Simulation summary

Task: estimate the vdW-DF2 result for orthorhombic ZnSb (Pbca).
Answer: bulk modulus 30 GPa
Experiment gives it a bulk modulus of 54.75 GPa (single crystal, 300 K, Hill average of ultrasonic elastic constants).

Task: estimate the HSEsol result for chalcopyrite CuGaS2 (I-42d).
Answer: bulk modulus 89 GPa
Experiment gives it a bulk modulus of 96 GPa (gallite, isothermal, static compression).

Q: What does r2SCAN, Reuss's bound at 300 K give for AlN3Ti4 (P6_3/mmc)?
A: The bulk modulus is 203 GPa.
Measurements on it find a bulk modulus of 216 GPa (powder, synchrotron X-ray diffraction in a diamond anvil cell to 55 GPa).

Q: What does optB88-vdW give for gamma'-CMo?
A: The bulk modulus is 331 GPa.

Task: estimate the r2SCAN+rVV10 result for otavite (CdCO3) (R-3c).
Answer: bulk modulus 111 GPa
As measured, it has a bulk modulus of 97 GPa (calcite structure, powder, 300 K, high-pressure energy-dispersive XRD).

Task: estimate the revPBE+D3 result for Cr3C2 (Pnma).
Answer: bulk modulus 346 GPa
When it is measured, the bulk modulus is 319 GPa (polycrystal, ultrasonic interferometry).

Task: estimate the optB88-vdW result for chromite (Cr2FeO4).
Answer: bulk modulus 184 GPa
In the lab, it shows a bulk modulus of 203.3 GPa (chromite, spinel, single crystal, 298 K, adiabatic).

Q: What does LAK give for inverse spinel Fe2MgO4 (Imma)?
A: The bulk modulus is 181 GPa.
Measurements on Fe2MgO4 (spinel, Fd-3m) find a bulk modulus of 170.5 GPa (300 K, powder XRD equation of state).

Task: estimate the BEEF-vdW result for titanite-type CaSi2O5 (C2/c).
Answer: bulk modulus 160 GPa
Experimentally, it has a bulk modulus of 178.2 GPa (single crystal, single-crystal X-ray diffraction to 5.9 GPa).

Task: estimate the hybrid DFT (HSE06) result for half-Heusler BiLaPd.
Answer: bulk modulus 76 GPa

Task: estimate the BEEF-vdW result for Ca3Fe2Si3O12 (Ia-3d).
Answer: bulk modulus 131 GPa
As measured, it has a bulk modulus of 158.8 GPa (andradite, 298 K).

Task: estimate the DFT-PBEsol result for BaYb2CuO5 (Pnma).
Answer: bulk modulus 124 GPa
In experiments on it, the bulk modulus is 170 GPa.